First-principles data

Calculations on Ru4CoAu4 (I4/mmm) with PBEsol+DMFT yield a calculated band gap of 0.0 eV. Calculations on C₂Sr-II (C2/c) with PBEsol yield a bulk modulus of 48 GPa. Calculations on BrC₅Cl₃OS (P2₁/c) with HSE06+D3 yield a calculated band gap of 3.8 eV. Calculations on C₅H₃Br₂N (Fmm2) with HSE06+D3(BJ) yield a lowest optical phonon at the zone centre (negative if imaginary) of 29.46 cm⁻¹. Calculations on KCdCl2Br (P4/mmm) with HSE06 yield a bulk modulus of 31 GPa. With HSE06, we obtain for O₁₂Sb₆W (R-3) a calculated band gap of 3.7 eV. With r²SCAN, we obtain for Co₃Mo₂Ru₇ (Pm) ([100], [010] shear strain component = +2.25%) a mean distance to the nearest neighbour of 2.583 Å, a shortest distance from Mo to its first shell of neighbours of 2.584 Å and a longest distance from Mo to its first shell of neighbours of 2.711 Å. With MEAM (force field), we obtain for C (C2/m) (under uniaxial strain of -0.5% in the [100] direction) (remark: doubtful: it relaxed to a cell whose proportions differ from the given one's by over 8%) a volume of 6 Å³ per atom. Experimentally, unstrained C (Fd-3m) has a volume of 5.67 Å³/atom (323 K, diffraction). With MS2, we obtain for AlB2-type B₂Ta (under uniaxial strain of +3.6% in the [11-20] direction) a density of states within about 0.2 eV of the Fermi level of 0.329 states/eV per atom, a mean Fermi velocity of 8.762 10⁵ m/s, an energy relative to the unstrained cell of 18.29 meV/atom and a uniaxial stress, positive in tension of 16.86 GPa. Calculations on ClPPd₂Sb₂ (P2₁) with r²SCAN yield a lattice constant a of 6.325 Å, a lattice constant b of 6.261 Å, a lattice constant c of 6.341 Å, a density of 6.969 g/cm³, a mean distance to the nearest neighbour of 2.527 Å and a β of the conventional cell of 97.28 °. Calculations on BaAl2ZrO6 (R32) with PBE0@PBE yield a calculated band gap of 5.7 eV. With r²SCAN, we obtain for AuBiSr (I4₁md) a volume of 31 Å³ per atom. In the lab, AuBiSr (P63/mmc) shows a volume of 28.80 Å³/atom (diffraction).